Computed values

| compound | symmetry | case | method | result | experiment |
|---|---|---|---|---|---|
| BaZn7O8 | No. 156 | - | HSE06 | calculated VBM–CBM gap 2.51 eV | - |
| B2 ScRh | - | - | r2SCAN+rVV10 | net magnetization 0.00 μ_B/atom | - |
| orthorhombic CaSnO3 | - | - | G0W0@r2SCAN | calculated E_g (G0W0) 4.78 eV | band gap = 4.6 eV (powder, diffuse reflectance) |
| La3Si | Pnma | (010) surface | r2SCAN | surface formation energy 0.84 J/m^2 | - |